Simulation summary

## Tl2ScCl5 [Cmcm]
r2SCAN+rVV10 results
calculated minimum direct band gap: 3.41 eV
calculated band gap in the presence of spin-orbit coupling: 3.15 eV

## InF [Pbcm, orthorhombic]
HSE06 results
calculated minimum direct band gap: 1.31 eV
calculated band gap in the presence of spin-orbit coupling: 0.89 eV

## CaFeV(P2O7)2 [P1, triclinic]
r2SCAN+U results
calculated minimum direct band gap: 1.34 eV

## AgI4 [P1]
HSE06 results
calculated minimum direct band gap: 1.97 eV
calculated band gap in the presence of spin-orbit coupling: 1.49 eV
calculated minimum direct band gap with spin-orbit coupling: 1.76 eV

## TlPb8O4Br9 [P4/n, tetragonal]
HSE06 results
calculated minimum direct band gap: 3.72 eV
calculated band gap in the presence of spin-orbit coupling: 3.26 eV
calculated minimum direct band gap with spin-orbit coupling: 3.26 eV

## ZnMnS2 [P3m1, trigonal]
HSE06 results
calculated minimum direct band gap: 3.32 eV

## Mn2(SO4)3 [R-3, rhombohedral]
HSE06 results
calculated minimum direct band gap: 1.69 eV

## Ac2NiO4 [I4/mmm, tetragonal]
HSE06 results
calculated minimum direct band gap: 3.45 eV
calculated band gap in the presence of spin-orbit coupling: 3.03 eV

## C13H16N2O2 [Cc, monoclinic]
r2SCAN+rVV10 results
calculated minimum direct band gap: 3.23 eV

## Sr2PuBr6 [C2/m, monoclinic]
r2SCAN+rVV10 results
calculated minimum direct band gap: 0.24 eV
calculated band gap in the presence of spin-orbit coupling: 0.00 eV

## K2ZrV2O8 [P-3, trigonal]
HSE06 results
calculated minimum direct band gap: 5.13 eV
calculated band gap in the presence of spin-orbit coupling: 5.02 eV

## Rb2CuClF3 [Aea2]
r²SCAN results
calculated minimum direct band gap: 2.05 eV

## Lu2Si2O7 [C2/m]
HSE06 results
calculated minimum direct band gap: 6.54 eV
calculated band gap in the presence of spin-orbit coupling: 6.46 eV
lab value: optical gap = 7.15 eV (10 K, exciton peak in synchrotron VUV luminescence excitation)

## KPbMn2Br8 [P-3, trigonal]
HSE06 results
calculated minimum direct band gap: 0.29 eV

## Sm6WO12 [R-3, rhombohedral]
HSE06 results
remark: 4f levels left out
calculated minimum direct band gap: 4.46 eV
calculated band gap in the presence of spin-orbit coupling: 4.28 eV
calculated minimum direct band gap with spin-orbit coupling: 4.33 eV

## TaVBr6 [P-31m, trigonal]
HSE06 results
calculated minimum direct band gap: 1.14 eV